{"formula": "rhombohedral LuIr3Te6", "sg": "R-3, rhombohedral", "xc": "r2SCAN+D4", "mass per unit volume [g/cm^3]": 9.76, "E_hull (compound itself excluded from the hull) [meV/atom]": 62}
{"formula": "orthorhombic RbAgSc2Se4", "sg": "Cmcm, orthorhombic", "xc": "r2SCAN+rVV10", "V/N [A^3/atom]": 25}
{"formula": "triclinic BiHf2TaO8", "sg": "P1, triclinic", "xc": "hybrid DFT (HSE06)", "theoretical E_gap [eV]": 4.2}
{"formula": "EuAlBO4", "sg": "I-4", "xc": "DFT (r2SCAN)", "net magnetic moment μ [μ_B/atom]": 1.0}
{"formula": "monoclinic SnTa2O6", "sg": "C2/c, monoclinic", "case": "gap: G0W0, wavelength: 589, thickness: 500", "xc": "an independent-particle absorption spectrum (r2SCAN+rVV10, shifted to G0W0's gap)", "theoretical optical absorption edge minus bandgap [eV]": 0.10, "optical constant n at 589 nm": 2.31, "double refraction for 589 nm light": 0.158, "expt.": "refractive index 2.499 (at 589 nm, greatest principal value)"}
{"formula": "tetragonal Fe7PtN", "sg": "I-4m2, tetragonal", "case": "double counting: fixed, kelvin: 600", "xc": "PBEsol+DMFT at 600 K with a fixed double counting", "magnetic-ion character at the poorer band edge in DMFT, set to 0 if gapless or if a wide band determines the gap [%]": 0.0}
{"formula": "Na2S", "sg": "P-62m", "xc": "DFT (r2SCAN)", "mass per unit volume [g/cm^3]": 2.06, "E_hull (compound itself excluded from the hull) [meV/atom]": 42, "cohesive energy per atom [eV per atom]": 2.93, "expt.": "Na2S (Fm-3m): cohesive energy 208 kcal/mol (298 K); Na2S (cubic, Fm-3m): density 1.856 g/cm³ (287 K)"}
{"formula": "NaCu2CmF8", "sg": "I422", "xc": "DFT (r2SCAN)", "V/N [A^3/atom]": 13}
{"formula": "hexagonal iron borate", "sg": "P6_322, hexagonal", "xc": "DFT (r2SCAN)", "ΔEf [eV per atom]": -2.0}
{"formula": "K2Mn3F12", "sg": "R-3m", "xc": "r2SCAN+U", "V/N [A^3/atom]": 14}
{"formula": "monoclinic Mn4AsBr5", "sg": "C2/m, monoclinic", "xc": "r2SCAN+U+rVV10", "highest magnetic moment on any atom [μB]": 4.48, "volume magnetization μ0M [T]": 0.00, "energy of the lowest non-ferromagnetic order relative to the ferromagnetic state [meV per magnetic atom]": -46}
{"formula": "orthorhombic LiCr7O8", "sg": "Immm, orthorhombic", "xc": "r2SCAN+U", "remark": "the magnetic order is undecided", "highest magnetic moment on any atom [μB]": 2.93, "volume magnetization μ0M [T]": 0.19, "magnitude of the spin polarization at the Fermi level [%]": 41, "energy of the lowest non-ferromagnetic order relative to the ferromagnetic state [meV per magnetic atom]": -145}
{"formula": "NaPrTc2O6", "sg": "R32", "xc": "DFT (r2SCAN)", "remark": "4f moments left out", "highest magnetic moment on any atom [μB]": 1.49, "volume magnetization μ0M [T]": 0.00, "energy of the lowest non-ferromagnetic order relative to the ferromagnetic state [meV per magnetic atom]": -307}
{"formula": "monoclinic CmTaO4", "sg": "P2/c, monoclinic", "xc": "DFT (r2SCAN)", "V/N [A^3/atom]": 13}
{"formula": "orthorhombic La2V3N7", "sg": "Amm2, orthorhombic", "xc": "a learned potential, on a structure that the potential relaxed and DFT didn't", "MLIP-relaxed volume (no DFT relaxation) [A^3/atom]": 12.11, "MLIP formation energy (MLIP-relaxed structure, no DFT relaxation) [eV per atom]": -0.934, "MLIP energy above competing phases (MLIP-relaxed structure, no DFT relaxation) [meV/atom]": 239}
{"formula": "monoclinic MnTcO3", "sg": "C2/c, monoclinic", "xc": "r2SCAN+U", "ΔEf [eV per atom]": -1.8}
{"formula": "monoclinic NaLiTeO4", "sg": "P2/c, monoclinic", "xc": "r2SCAN+rVV10", "V/N [A^3/atom]": 12}
{"formula": "Co3Ru", "sg": "P63/mmc", "xc": "DFT (r2SCAN)", "highest magnetic moment on any atom [μB]": 1.94, "volume magnetization μ0M [T]": 1.63, "magnitude of the spin polarization at the Fermi level [%]": 32, "energy of the lowest non-ferromagnetic order relative to the ferromagnetic state [meV per magnetic atom]": 19}
{"formula": "tetragonal CsAgBr2", "sg": "I-4m2, tetragonal", "xc": "r2SCAN+rVV10", "mass per unit volume [g/cm^3]": 4.93, "E_hull (compound itself excluded from the hull) [meV/atom]": 24, "cohesive energy per atom [eV per atom]": 2.96}
{"formula": "hexagonal LuZn3N3", "sg": "P6_3/mmc, hexagonal", "xc": "hybrid DFT (HSE06)", "ΔEf [eV per atom]": -0.5}
{"formula": "tetragonal EuPb", "sg": "P4/mmm, tetragonal", "xc": "DFT (r2SCAN)", "V/N [A^3/atom]": 31, "expt.": "volume 31.31 Å³/atom (diffraction)"}
{"formula": "orthorhombic LiSi4C2N3", "sg": "C222_1, orthorhombic", "xc": "DFT (r2SCAN)", "theoretical E_gap [eV]": 2.1}
{"formula": "orthorhombic NbO2I", "sg": "Ama2, orthorhombic", "xc": "r2SCAN+rVV10", "ΔEf [eV per atom]": -2.2}
{"formula": "monoclinic TlCuMnF6", "sg": "C2/c, monoclinic", "xc": "DFT (r2SCAN)", "remark": "the magnetic order is undecided", "net magnetic moment μ [μ_B/atom]": 0.0}